Within r2SCAN, Cu15Te8 [P3m1, No. 156] is found to have a ΔH_f of -0.1 eV per atom.
Within r2SCAN, ordered Hf0.8Ti0.2N [R-3m, No. 166] is found to have a ΔH_f of -1.9 eV per atom.
Within r2SCAN, Au2Ga2Sb [P63/mmc] is found to have a ΔH_f of -0.1 eV per atom.
Ag3Au3In [P63/m, No. 176] was studied in r2SCAN, where its ΔH_f equals -0.1 eV per atom.
Ag2CdO4 [I41/amd, No. 141] was studied in r2SCAN, where its ΔH_f equals -0.4 eV per atom.
ZrPd3In2 [P-3m1, No. 164] was studied in r2SCAN+rVV10, where its ΔH_f equals -0.7 eV per atom.
Tm2SnTe [I41/amd, No. 141] was studied in HSE06, where its ΔH_f equals -1.2 eV per atom.
Within r2SCAN, AuPO4 [C2/c, No. 15] is found to have a ΔH_f of -1.4 eV per atom.
Within r2SCAN+rVV10, PdRu11O48 [C2, No. 5] is found to have a ΔH_f of -0.6 eV per atom.
Within r2SCAN, Cu8N [Fm-3m, No. 225] is found to have a ΔH_f of 0.2 eV per atom.
Within r2SCAN, Ta2ReOs [Fm-3m, No. 225] is found to have a ΔH_f of -0.4 eV per atom.
La3Bi2S [P-3m1, No. 164] was studied in r2SCAN, where its ΔH_f equals -1.6 eV per atom.
Within r2SCAN+rVV10, Ag2Ga2Te3Se [C2] is found to have a ΔH_f of -0.3 eV per atom.
Within r2SCAN, Hg6Cd30O35Cl [Pm] (no spin) is found to have a ΔH_f of -1.1 eV per atom.
Li2In2GeSe6 [Cc, No. 9] was studied in r2SCAN, where its ΔH_f equals -0.8 eV per atom.
Within HSE06, Ag2CuSbS4 [I-42m] is found to have a ΔH_f of -0.2 eV per atom.
1T-PtS2 was studied in r2SCAN+rVV10, where its ΔH_f equals -0.4 eV per atom. In experiments on it, the formation enthalpy is -26 kcal/mol (298 K).
Zr6Co7Al16 [Fm-3m, No. 225] was studied in r2SCAN, where its ΔH_f equals -0.6 eV per atom.
Within r2SCAN+rVV10, Mg16Hg16ZnSe16S16 [P1, No. 1] (without spin polarization) is found to have a ΔH_f of -0.8 eV per atom.
InSbSe [Pnma, No. 62] was studied in r2SCAN, where its ΔH_f equals -0.5 eV per atom.
Within r2SCAN, PbZrO3 [I4/m, No. 87] is found to have a ΔH_f of -2.7 eV per atom.
Sc [Fm-3m] was studied in r2SCAN, where its ΔH_f equals 0.1 eV per atom.
Within r2SCAN+rVV10, Mg2CdTeSe2 [P63mc] is found to have a ΔH_f of -1.1 eV per atom.
tetragonal Mn3Ge was studied in r2SCAN, where its ΔH_f equals -0.1 eV per atom.
LiVMoO6 [Cm, No. 8] was studied in HSE06, where its ΔH_f equals -2.2 eV per atom.
Within r2SCAN, ScTaC [P-3m1, No. 164] is found to have a ΔH_f of -0.6 eV per atom.
zircon-type NdCrO4 was studied in r2SCAN+U, where its ΔH_f equals -2.7 eV per atom.
double perovskite Sr2NiMoO6 [I4/m, No. 87] was studied in r2SCAN+U+rVV10, where its ΔH_f equals -2.5 eV per atom. Experiment gives Sr2NiMoO6 (I4/m) a formation enthalpy of -2418 kJ/mol (powder, 298.15 K, drop solution calorimetry).
Within r2SCAN, MgHgSn2P4 [I-4, No. 82] is found to have a ΔH_f of -0.2 eV per atom.
Within r2SCAN, La2AgAl3 [R-3m] is found to have a ΔH_f of -0.5 eV per atom.
SrTaO2N [P4/mmm, No. 123] was studied in r2SCAN+rVV10, where its ΔH_f equals -2.7 eV per atom.
Within r2SCAN, tetragonal Sr2MgTeO6 is found to have a ΔH_f of -2.6 eV per atom.